Computed values

[PBE] Ba2TbNbO6 [I4/m]: formation energy per atom = -3.08 eV/atom
[r2SCAN0] ferroelectric SrBi2Nb2O9: calculated band gap = 4.71 eV; vs measured: band gap = 3.43 eV (powder, UV-visible absorption edge)
[PBE+D3] AlN: polycrystalline shear modulus G = 121 GPa, orientation-averaged Young's modulus = 303 GPa, polycrystalline Poisson's ratio ν = 0.249, elastic stiffness c11 = 382 GPa, elastic stiffness c12 = 136 GPa, elastic stiffness c13 = 105 GPa; vs measured: shear modulus = 126 GPa (ceramic, hot-pressed), Young's modulus = 310 GPa (ceramic, 99.8% pure), Poisson's ratio = 0.26, C11 = 411 GPa (wurtzite, single crystal, Brillouin scattering), C12 = 149 GPa, C13 = 98.9 GPa (single crystal, 300 K)
[LDA] Ba4Ge3S9Cl2 [P63]: V/N = 26.1 Å3/atom; vs measured: volume = 27.96 Å³/atom (293 K, diffraction)
[PBEsol] CsBa2SnS4Cl [P21/c]: unit cell dimension a = 9.928 Å, unit-cell parameter b = 8.781 Å, cell parameter along the c axis = 12.421 Å, β angle = 90.91 deg
[LAK] GdPt2 [Fd-3m]: V/N = 19.6 Å3/atom; vs measured: volume = 18.54 Å³/atom (diffraction)
[LDA] matlockite-type SrClF [P4/nmm]: bulk modulus B_0 = 64 GPa; vs measured: bulk modulus = 53.7 GPa
[HSE06+D3] Sc3CrO6 [R-3] (remark: the highest polar mode's): transverse optical phonon frequency at the Γ point = 661 cm-1
[vdW-DF-cx] K2ReH9 [P-62m]: formation energy per atom = -0.27 eV/atom
[mBJ] CsCl-type CsI [Pm-3m], on the r2SCAN+rVV10 structure: calculated band gap = 5.18 eV; vs measured: band gap = 6.2 eV
[r2SCAN] LuFe2O4 [R-3m]: binding energy per atom relative to free atoms = 5.91 eV/atom
[PBEsol] wulfenite (PbMoO4): formation energy per atom = -1.85 eV/atom; vs measured: formation enthalpy = -1051.9 kJ/mol, or -1.817 eV/atom (wulfenite, 298.15 K)